With HSE06, we obtain for UAs2 [P4/nmm] (remark: doubtful) a mean atomic volume of 22 Å³/atom. When it is measured, the volume is 21.15 Å³/atom (diffraction).
With PBEsol, we obtain for Al3 Ti4 [P6/mmm] (ε_[11-20] = +1%, uniaxial) a mean atomic volume of 16 Å³/atom.
Calculations on Rh3Ag2In [P4/mmm] with r2SCAN yield a mean atomic volume of 16 Å³/atom.
With PBEsol, we obtain for C4 Ge1 Sn1 [P3m1] a mean atomic volume of 11 Å³/atom.
With PET-OMat-S (machine-learned potential), we obtain for Co1 H6 Rb3 [Fm-3m] a mean atomic volume of 16 Å³/atom.
Calculations on NbW4 [I4/m] with PBEsol yield a mean atomic volume of 16 Å³/atom.
With MACE-MPA-0 (machine-learned potential), we obtain for Y2Ru2O7 pyrochlore (-3% equibiaxial strain in (001)) a mean atomic volume of 12 Å³/atom.
With PBEsol, we obtain for Bi3 Cu4 Rb1 [P4/mmm] a mean atomic volume of 23 Å³/atom.
With r²SCAN+rVV10, we obtain for Br1 Cd2 Cl3 O4 Pb4 [P1] a mean atomic volume of 22 Å³/atom.
Calculations on 2H-NbS2 with rev-vdW-DF2 yield a mean atomic volume of 19 Å³/atom.
Calculations on Ag1 Br3 Rb1 [I4/m] (ε_[100] = +2%, uniaxial) with PBEsol yield a mean atomic volume of 30 Å³/atom.
Calculations on Be5 Cd3 S4 Se4 [P3m1] (at 16 GPa) with PBEsol yield a mean atomic volume of 16 Å³/atom.
Calculations on Cs2 Hg1 Rb2 Sb2 [R-3m] with HSE06 yield a mean atomic volume of 54 Å³/atom.
Calculations on As3 Sn1 V12 [Fm-3] with r2SCAN yield a mean atomic volume of 14 Å³/atom.
With PBEsol, we obtain for Ag3 Au1 Hg2 O8 [P-1] a mean atomic volume of 13 Å³/atom.
Calculations on cubic perovskite BaNbO3 [Pm-3m] with PBEsol yield a mean atomic volume of 14 Å³/atom. When BaNbO3 (Pm-3m) is measured, the volume is 13.18 Å³/atom (diffraction).
With PBEsol, we obtain for Al4 Cu1 Pt2 [C2/m] a mean atomic volume of 14 Å³/atom.
Calculations on Ag1 Au1 In2 S4 [P2221] with PBEsol yield a mean atomic volume of 24 Å³/atom.
Calculations on Ag1 Ca2 Cl6 Li1 [R3] (at 0.5 GPa) with HSE06 yield a mean atomic volume of 25 Å³/atom.
Calculations on CdRhCl6 [R-3] with SevenNet-0 (machine-learned potential) yield a mean atomic volume of 24 Å³/atom.
With PBEsol, we obtain for Mo3 Si2 [P4/mbm] a mean atomic volume of 14 Å³/atom.
Calculations on C5H8O3S2 [P21/c] (at 2 GPa) with rVV10 yield a mean atomic volume of 10 Å³/atom. Experiment gives C5H8O3S2 (P21/c) at ambient pressure a volume of 11.37 Å³/atom (150 K, diffraction).
With r2SCAN, we obtain for Ca2 Sr1 Te3 [C2/c] a mean atomic volume of 34 Å³/atom.
With WC, we obtain for As2 C1 Cs2 [I4/mmm] a mean atomic volume of 52 Å³/atom.
With EAM (force field), we obtain for Cu1 Pd2 Pt3 [P-3m1] (at 9 GPa) a mean atomic volume of 14 Å³/atom.
Calculations on gamma-Si3N4 (+3% equibiaxial strain in (111)) with MACE-MPA-0 (machine-learned potential) yield a mean atomic volume of 9 Å³/atom. Experiment gives unstrained Si3N4 (P63/m) a volume of 10.42 Å³/atom (diffraction).
With HSE06, we obtain for Hf2 P2 Pd1 Ru1 [Fdd2] a mean atomic volume of 17 Å³/atom.
Calculations on Cd1 S6 Zn5 [R3] (ε_[11-20] = +1.5%, uniaxial) with r2SCAN yield a mean atomic volume of 21 Å³/atom.
With MACE-MPA-0 (machine-learned potential), we obtain for As1 Ca2 N3 [Cmc21] a mean atomic volume of 16 Å³/atom.
Calculations on C1 In2 Mo2 [P63/mmc] with r2SCAN yield a mean atomic volume of 17 Å³/atom.
Calculations on CoNi5Si3 [Amm2] with MACE-MPA-0 (machine-learned potential) yield a mean atomic volume of 11 Å³/atom.
With r2SCAN, we obtain for Ta2CoSi2 [P4/mbm] a mean atomic volume of 14 Å³/atom.